Simulation summary

With PBE+D3(BJ), we obtain for B<sub>5</sub>P<sub>6</sub>Sc (space group Amm2) a mass per unit volume of 2.539 g/cm3, a mean nearest-neighbour (NN) spacing of 1.900 Å, an a-axis lattice constant of 6.250 Å, a lattice parameter b of 3.247 Å, a unit-cell parameter c of 18.37 Å and an average nearest-neighbor distance at the 3-coordinate Sc site of 2.326 Å.
With DFT (PBEsol), we obtain for ordered GaP<sub>0.8</sub>As<sub>0.2</sub> (space group I-4) a mass per unit volume of 4.417 g/cm3, a mean nearest-neighbour (NN) spacing of 2.363 Å, an a-axis lattice constant of 8.666 Å, a unit-cell parameter c of 5.481 Å and an average nearest-neighbor distance at the 4-coordinate Ga site of 2.374 Å.
With DFT (PBE), we obtain for Sb (space group Fm-3m) a mass per unit volume of 7.391 g/cm3, a mean nearest-neighbour (NN) spacing of 3.382 Å, an a-axis lattice constant of 4.783 Å and an average nearest-neighbor distance at the 12-coordinate Sb site of 3.382 Å. Experiment gives Sb (Fm-3m) a = 4.61 Å (diffraction). Experiment gives Sb (hexagonal, R-3m) a density of 6.69 g/cm³ (293 K).
With DFT (PBE), we obtain for NiO<sub>3</sub>Sb (space group R3) a mass per unit volume of 6.332 g/cm3, a mean nearest-neighbour (NN) spacing of 2.059 Å, an a-axis lattice constant of 5.333 Å and an average nearest-neighbor distance at the 3-coordinate Ni site of 2.065 Å.
With rev-vdW-DF2, we obtain for Ga<sub>2</sub>SeTe<sub>2</sub> (space group R3m) a mass per unit volume of 6.184 g/cm3, a mean nearest-neighbour (NN) spacing of 2.704 Å, an a-axis lattice constant of 3.910 Å, a unit-cell parameter c of 28.82 Å and an average nearest-neighbor distance at the 6-coordinate Ga site of 2.809 Å.
With DFT-LDA, we obtain for ordered CsSnCl<sub>1.5</sub>Br<sub>1.5</sub> (space group Cm) a mass per unit volume of 4.134 g/cm3, a mean nearest-neighbour (NN) spacing of 2.965 Å, an a-axis lattice constant of 7.845 Å, a lattice parameter b of 7.845 Å, a unit-cell parameter c of 11.09 Å and a β (conventional cell) of 90.01 °.
With DFT (PBEsol), we obtain for ordered Mg<sub>3</sub>P<sub>1.5</sub>As<sub>0.5</sub> (space group R-3m) a mass per unit volume of 2.382 g/cm3, a mean nearest-neighbour (NN) spacing of 2.593 Å, an a-axis lattice constant of 8.585 Å and an average nearest-neighbor distance at the 8-coordinate Mg site of 2.812 Å.
With r2SCAN meta-GGA, we obtain for ordered Cd<sub>0.5</sub>Hg<sub>0.5</sub>Se (space group R3m) a mass per unit volume of 6.673 g/cm3, a mean nearest-neighbour (NN) spacing of 2.666 Å, an a-axis lattice constant of 4.364 Å, a unit-cell parameter c of 21.32 Å and a minimum Hg–neighbor distance d<sub>min</sub> of 2.677 Å.
With DFT (PBEsol), we obtain for the hafnium vanadium titanium nitride HfVTiN<sub>3</sub> (space group P-3m1) (P-3m1 ordering, 0% unlike pairs) a mass per unit volume of 9.092 g/cm3, a mean nearest-neighbour (NN) spacing of 2.119 Å, an a-axis lattice constant of 3.031 Å and a unit-cell parameter c of 14.66 Å.
With DFT (PBE), we obtain for the tantalum vanadium nitride TaVN<sub>2</sub> (space group P-3m1) a mass per unit volume of 10.91 g/cm3, a mean nearest-neighbour (NN) spacing of 2.135 Å, an a-axis lattice constant of 2.858 Å, a unit-cell parameter c of 5.593 Å and an average nearest-neighbor distance at the 6-coordinate V site of 2.106 Å.
With DFT (PBEsol), we obtain for L12-ordered Fe<sub>3</sub>Pt a mass per unit volume of 12.15 g/cm3, a mean nearest-neighbour (NN) spacing of 2.597 Å, an a-axis lattice constant of 3.673 Å and an average nearest-neighbor distance at the 12-coordinate Fe site of 2.597 Å. As measured, it has a = 3.73 Å (L1_2 cubic).
Calculations on AsSe<sub>3</sub>Te<sub>3</sub>Y<sub>5</sub> (space group P3m1) with PBE+D3(BJ) yield a mass per unit volume of 5.616 g/cm3, a mean nearest-neighbour (NN) spacing of 2.874 Å, an a-axis lattice constant of 4.144 Å, a unit-cell parameter c of 22.65 Å and a mean first-shell distance ⟨R⟩ for the Y site of 3.033 Å.
With DFT (PBE), we obtain for the yttrium aluminum nitride YAlN<sub>2</sub> (space group R-3m) a mass per unit volume of 5.162 g/cm3, a mean nearest-neighbour (NN) spacing of 2.219 Å, an a-axis lattice constant of 3.222 Å, a unit-cell parameter c of 15.45 Å and an average nearest-neighbor distance at the 6-coordinate Y site of 2.360 Å.
Calculations on 312 MAX phase C<sub>2</sub>SnTi<sub>3</sub> with r2SCAN meta-GGA yield a mass per unit volume of 5.958 g/cm3, a mean nearest-neighbour (NN) spacing of 2.261 Å, an a-axis lattice constant of 3.140 Å, a unit-cell parameter c of 18.69 Å and an average nearest-neighbor distance at the 12-coordinate Sn site of 3.050 Å. When it is measured, the density is 5.95 g/cm³ (theoretical density from lattice parameters) and a = 3.137, c = 18.65 Å (polycrystal, X-ray diffraction).
Calculations on In<sub>2</sub>NOTi<sub>4</sub> (space group P-3m1) with DFT (PBEsol) yield a mass per unit volume of 6.686 g/cm3, a mean nearest-neighbour (NN) spacing of 2.298 Å, an a-axis lattice constant of 3.052 Å, a unit-cell parameter c of 13.89 Å and an average nearest-neighbor distance at the 6-coordinate N site of 2.079 Å.
Calculations on Ba<sub>2</sub>S<sub>6</sub>SbSc (space group Fm-3m) with DFT-LDA yield a mass per unit volume of 4.432 g/cm3, a mean nearest-neighbour (NN) spacing of 2.656 Å, an a-axis lattice constant of 9.830 Å and an average nearest-neighbor distance at the 6-coordinate Sc site of 2.466 Å.
Calculations on Hf2Ru3N5 (space group I4/mmm) with DFT (PBEsol) yield a mass per unit volume of 11.79 g/cm3, a mean nearest-neighbour (NN) spacing of 2.104 Å, an a-axis lattice constant of 3.069 Å, a unit-cell parameter c of 21.85 Å and an average nearest-neighbor distance at the 6-coordinate Ru site of 2.159 Å.
With DFT (PBEsol), we obtain for ordered In<sub>0.75</sub>Al<sub>0.25</sub>P (space group Pmm2) a mass per unit volume of 4.282 g/cm3, a mean nearest-neighbour (NN) spacing of 2.454 Å, an a-axis lattice constant of 4.082 Å, a lattice parameter b of 8.169 Å, a unit-cell parameter c of 5.761 Å and an average nearest-neighbor distance at the 4-coordinate P site of 2.501 Å.
With DFT-LDA, we obtain for cubic CaF<sub>2</sub> a mass per unit volume of 3.416 g/cm3, a mean nearest-neighbour (NN) spacing of 2.310 Å, an a-axis lattice constant of 5.335 Å and an average nearest-neighbor distance at the 8-coordinate Ca site of 2.310 Å. In experiments on it, the density is 3.18 g/cm³ (CaF2 type) and a = 5.463 Å.
With DFT-LDA, we obtain for the titanium silicide TiSi (space group Cmmm) (Amm2 symmetry before relaxation) a mass per unit volume of 4.565 g/cm3, a mean nearest-neighbour (NN) spacing of 2.600 Å, an a-axis lattice constant of 3.583 Å, a lattice parameter b of 4.093 Å, a unit-cell parameter c of 3.767 Å and a minimum Ti–neighbor distance d<sub>min</sub> of 2.600 Å. When TiSi (yeite, FeB type, Pnma) is measured, the density is 4.24 g/cm³ (single crystal, calculated from EBSD cell and empirical formula).
With DFT (PBE), we obtain for Ti2Cd (space group I4/mmm) a mass per unit volume of 6.230 g/cm3, a mean nearest-neighbour (NN) spacing of 2.832 Å, an a-axis lattice constant of 2.864 Å, a unit-cell parameter c of 13.53 Å and an average nearest-neighbor distance at the 12-coordinate Ti site of 2.941 Å. Measurements on Ti2Cd (I4/mmm) find a = 2.865, c = 13.42 Å (MoSi2 type).
With DFT (PBE), we obtain for rock-salt SnS (space group Fm-3m) a mass per unit volume of 5.036 g/cm3, a mean nearest-neighbour (NN) spacing of 2.918 Å, an a-axis lattice constant of 5.837 Å and an average nearest-neighbor distance at the 6-coordinate S site of 2.918 Å. Experiment gives SnS (Fm-3m) a = 5.8 Å (diffraction). Experiment gives SnS (herzenbergite, GeS type, Pnma) a density of 5.197 g/cm³ (298 K, X-ray diffraction).
Calculations on Ca2FeTaO6 (space group P4/mmm) with DFT (PBEsol) yield a mass per unit volume of 5.836 g/cm3, a mean nearest-neighbour (NN) spacing of 2.054 Å, an a-axis lattice constant of 3.889 Å, a unit-cell parameter c of 7.768 Å and an average nearest-neighbor distance at the 12-coordinate Ca site of 2.763 Å.
Calculations on the yttrium scandium indium antimonide Y<sub>3</sub>Sc<sub>2</sub>InSb<sub>6</sub> (space group P3m1) with r2SCAN meta-GGA yield a mass per unit volume of 5.897 g/cm3, a mean nearest-neighbour (NN) spacing of 3.014 Å, an a-axis lattice constant of 4.296 Å, a unit-cell parameter c of 21.18 Å and an average nearest-neighbor distance at the 6-coordinate Sb site of 3.045 Å.